compound, symmetry, case, expt., method, mean atomic volume [Å³ per atom]
Zr2CuAs4, P-4m2, -, -, DFT-r2SCAN, 18.5
WSn, I4/mmm, -, -, SG4, 20.2
lithium rubidium sulfate, F-43m, -, RbLiSO4 (P21/c): volume 15.06 Å³/atom (diffraction), DFT-r2SCAN, 16.2
HfScInAl, I4/mmm, -, -, PET-OMat-S (machine-learned potential), 20.6
BaHfN2, P4/nmm, -, -, r2SCANh, 17.9
ScKSe2, R3m, -, -, DFT-r2SCAN, 28.8
Ba2Ni2In, R-3m, under an applied pressure of 2 GPa, -, PET-OMat-S (machine-learned potential), 30.3
NbNiGe, I4/mmm, -, -, optB86b-vdW, 14.5